First-principles data

crystal & symmetry & case & method & remark & result & lab value \\
\hline
Al$_2$CuRu$_3$ & #164 & (10$\bar{1}$0) surface, 3.6 Å film & DFT-HSE06 & - & electron work function 4.4 eV & - \\
Cu$_2$HgIn$_2$S$_5$ & #1 & Al substituting for In (site 1 of 2), 1 in 8 & DFT-PBEsol & - & substitution energy E$_{sub}$ -1.1 eV & - \\
HfPt2Au & - & (110) film, about 12 Å thick & DFT-HSE06 & - & electronic density of states near the Fermi level (within about 0.2 eV) 0.273 states/eV per atom & - \\
BaCF$_2$MnO$_3$ & #176 & H substituting for O, 1 in 18 & DD-r²SCANH & - & computed HOMO-LUMO energy gap ΔE$_{HL}$ 4.226 eV; total magnetic moment per cell 31 Bohr magnetons; maximum spin magnetic moment on a single atom 4.423 Bohr magnetons & - \\
γ-AlTi & - & Ni substituting for Al, 1 in 16 & DFT-PBEsol & - & electronic density of states near the Fermi level (within about 0.4 eV) 0.918 states/eV per atom & - \\
CrHf$_2$N$_4$Ti & #119 & neutral Cr vacancy, 32-atom cell & PBEsol+DMFT & - & largest lasting magnetic moment of any d shell in the paramagnetic regime 2.923 Bohr magnetons; maximum instantaneous local moment of a d shell 3.197 Bohr magnetons & - \\
BaIn$_2$Ir & #160 & - & DFT-HSE06 & - & electronic density of states near the Fermi level (within about 0.4 eV) 0.451 states/eV per atom & - \\
Cs$_3$PoSe & #174 & neutral Se-on-Po antisite defect (site 2 of 2), 30-atom cell & DFT-r2SCAN & - & mean radial displacement of the defect's first coordination shell (positive outward) -0.145 Å; maximum displacement of a host atom from its unrelaxed position 0.200 Å & - \\
Mo$_2$Zn & - & (10-10) film, about 12 Å thick ({211} on the underlying cubic axes), with Nb for the outermost Mo & MGGAC & doubtful & electron work function 3.7 eV & - \\
antifluorite Mg2Ge & Fm-3m & - & r²SCAN+D3(BJ) & doubtful: it includes the strain energy of another functional's geometry & formation energy from the elements -0.3 eV atom⁻¹ & formation enthalpy = -103 kJ/mol (least negative of the published measurements) \\
Sn2InSbTe5 & P21 & sheet, 2 layers & r²SCAN+rVV10 & - & cleavage energy 0.6 J m⁻² & - \\
AgCu$_3$In & #2 & neutral Cu vacancy (site 1 of 4), 30-atom cell & r²SCAN+SOC & - & electronic density of states near the Fermi level (within about 0.4 eV) 0.295 states/eV per atom & - \\